DFT results

HSE06 run on BaGe2 (P-3m1) finished: computed E_g = 0.0 eV; vs experiment: BaGe2 (orthorhombic, Pnma): band gap = 1.0 eV
HSE06 run on ordered In0.4Al0.6N (R-3m) finished: computed E_g = 3.6 eV
WC run on Ca4Ge3HfO12 (P-1) finished: computed E_g = 3.0 eV
r2SCAN run on ordered Sn0.9Si0.1 (R3m), +1% biaxial strain in the (0001) plane finished: computed E_g = 0.0 eV
HSE06 run on Bi2S3 (R-3c), +1.6% uniaxial strain along [0001] finished: computed E_g = 1.6 eV; vs experiment: unstrained Bi2S3 (orthorhombic, Pnma): band gap = 1.3 eV
PBEsol run on AgInMn2Te4 (I-42m), +1.5% biaxial strain in the (001) plane finished: computed E_g = 0.8 eV
optB86b-vdW run on Mn2P (I4/mcm), +3.6% shear strain between [001] and [110] finished: computed E_g = 0.0 eV; vs experiment: unstrained Mn2P (P-62m): band gap = 0 eV (a metal, no gap)
PBEsol run on Ca5OSe4 (I-4m2) finished: computed E_g = 2.7 eV
r2SCAN0 run on Al2InN5Sc2 (R3m) finished: computed E_g = 3.0 eV
HSE06 run on HfO3Sn (R3c), on the lattice of ZnHfO3 finished: computed E_g = 2.8 eV
HSE06 run on Al2In3N4Sb (Imm2) finished: computed E_g = 0.0 eV
r2SCAN run on CMo2NRu2 (Pm) finished: computed E_g = 0.0 eV
HSE06 run on AlGa3Ge4Pt4 (P-43m), +2% uniaxial strain along [001] finished: computed E_g = 0.0 eV
HSE12 run on MgTe (F-43m), -1% uniaxial strain along [001] finished: computed E_g = 3.5 eV; vs experiment: unstrained MgTe (F-43m): band gap = 3.5 eV (quoted in the Experimental column of Table 1)
B3LYP run on ordered Mg0.5Zn0.5S (P3m1), at 4 GPa finished: computed E_g = 4.2 eV
PBEsol+SOC run on Ge3Pb3Sn4 (R3m) finished: computed E_g = 0.0 eV
HSE06 run on AuP3Si2Sr (P21/m) finished: computed E_g = 1.2 eV
HSE06 run on Al4As3InN2 (R3m), on the lattice of InAl4N2P3 finished: computed E_g = 0.0 eV
DSH run on Na3Sr3AsSb2 (P-62m), at 3 GPa finished: computed E_g = 2.0 eV
PBEsol run on AgCaO2 (C2/m) finished: computed E_g = 0.0 eV
HSE06 run on Hg4STe4Zn (Cm) finished: computed E_g = 0.2 eV
optB88-vdW run on SeSnTe (P63mc), on the lattice of TiSeTe finished: computed E_g = 0.0 eV
HSE06 run on LiSe2Ta (P-6m2) finished: computed E_g = 1.0 eV
HSE06 run on S2Te (C2), at 2 GPa finished: computed E_g = 1.6 eV